DFT results

ReNbGe4 [C2/m] / MACE-MPA-0 (machine-learned potential) / bulk modulus: 147 GPa
Mn2PtNi [I4/mmm] / DFT (PBE) (remark: not the ground state) / bulk modulus: 151 GPa
InScSiGeO7 [P1] / DFT (PBE) / bulk modulus: 139 GPa
c-Si / DFT (PBE) / bulk modulus: 89 GPa [observed: bulk modulus = 100 GPa (single crystal, 298 K, from single-crystal elastic constants)]
SnGeSi8C10 [C222] / PET-OMat-S (machine-learned potential) / bulk modulus: 191 GPa
B2 MgLi / r2SCAN meta-GGA / bulk modulus: 27 GPa
Cd4Te3Se [P-43m] / PET-MAD-S 1.6+D3(BJ) (machine-learned potential) / bulk modulus: 42 GPa
FeBaO3 [Pm-3m] / r2SCAN meta-GGA / bulk modulus: 160 GPa [observed: bulk modulus = 120 GPa (powder X-ray diffraction in a diamond-anvil cell to 50 GPa)]
Ga3In3Sb2As4 [Cm] / DFT (PBEsol) / bulk modulus: 55 GPa
ScNbB2 [Pmn21] / PET-MAD-S 1.6 (machine-learned potential) / bulk modulus: 165 GPa
Al4GaAs4P [I-4] / GFN1-xTB (tight binding) / bulk modulus: 66 GPa
face-centered cubic Pd / EAM (force field) / bulk modulus: 195 GPa [observed: bulk modulus = 193 GPa (compressibility)]